Calculated properties

With B1WC, we obtain for K2NaP (space group P63/mmc) a volume of 29.8 Å³/atom. Calculations on Ba6Zn2HgIn3 (space group No. 71) (sheared by +6.75% between the [010] and [100] axes) with HSE06 yield a calculated band gap of 0.00 eV. Calculations on InSbSe2Te (space group No. 156) with rev-vdW-DF2 yield a formation energy of -0.34 eV/atom. With PBEsol+DMFT, we obtain for ruthenium metal (Ru) (under uniaxial strain of +1.5% in the [11-20] direction) a calculated band gap of 0.00 eV. Experimentally, unstrained Ru (P63/mmc) has a band gap of 0 eV (a metal, no gap). Calculations on Y3InN (space group No. 221) (cell parameters taken from Y3TiN) with PBEsol yield a bulk modulus of 95 GPa. With HSE06, we obtain for Rb2LiAsF6 (space group Fm-3m) (-3.6% uniaxial strain along [001], other dimensions held) a mean distance to the nearest neighbour of 2.218 Å, a shortest distance from As to its first shell of neighbours of 2.049 Å and a longest distance from As to its first shell of neighbours of 2.055 Å. With CHGNet 0.3.0 (machine-learned potential), we obtain for AlIn2Sb3 (space group Imm2) (+2% uniaxial strain along [100]) (remark: doubtful: it relaxed to a cell whose proportions differ from the given one's by over 8%) an energy relative to the unstrained cell of 0.939 meV/atom and a uniaxial stress, positive in tension of 0.550 GPa. With WC, we obtain for CaFe4Sb12 skutterudite (FM state) a density of states within about 0.4 eV of the Fermi level of 0.711 states/eV per atom, a spin polarisation near the Fermi level of -44.31 % and a largest spin moment on one atom of 0.512 μB. Calculations on akimotoite (MgSiO3) (space group R-3) (+1.5% biaxial strain in the (11-20) plane) with AM05 yield a calculated band gap of 5.90 eV. In experiments on unstrained MgSiO3 (enstatite, Pbca), the band gap is 8.8 eV (300 K, normal-incidence specular reflectance). With MS0, we obtain for MgCu2SiS2Se2 (space group No. 5) a formation energy of -0.64 eV/atom. Calculations on Cd3BeTe4 (space group No. 160) with mBJ yield a mean electron effective mass of 0.17 m_e. With PET-OMat-S (machine-learned potential), we obtain for Sc2MnGeO6 (space group No. 146) a lowest optical phonon at the zone centre (negative if imaginary) of 145.4 cm⁻¹.